Simulation summary

## Mg2Al2S2Se3 in P-3m1, trigonal, uniaxial strain ∥ [1-100]: -4.5%, transverse dimensions constant
rVV10 results
remark: without LO-TO splitting
highest Γ-point phonon frequency: 558 cm-1

## TiRh4Zn2Ga in P4/mmm, tetragonal
PET-OMat-S (machine-learned potential) results
remark: without LO-TO splitting
highest Γ-point phonon frequency: 271 cm-1

## rock-salt gallium(II) telluride
HSE06 results
remark: without LO-TO splitting
highest Γ-point phonon frequency: 76 cm-1
measured: GaTe (monoclinic, C2/m): highest zone-centre phonon 283.8 cm⁻¹ (angle-resolved polarized Raman)

## AgCuMgSnTe4 in I-4, -2% uniaxial strain along [001]
r²SCAN results
remark: without LO-TO splitting
highest Γ-point phonon frequency: 251 cm-1

## Pt3B in P6322, hexagonal
GGA-PBEsol results
remark: without LO-TO splitting
highest Γ-point phonon frequency: 595 cm-1

## barium pernitride (BaN2) in C2/c, monoclinic, using the RaN2 cell parameters
HSE06 results
remark: without LO-TO splitting
highest Γ-point phonon frequency: 1663 cm-1

## Zn5HgS2Te4 in P3m1
Stillinger-Weber (force field) results
remark: without LO-TO splitting
highest Γ-point phonon frequency: 449 cm-1

## Li4AgCl5 in R-3m, rhombohedral
PBEsol+D3 results
remark: without LO-TO splitting
highest Γ-point phonon frequency: 439 cm-1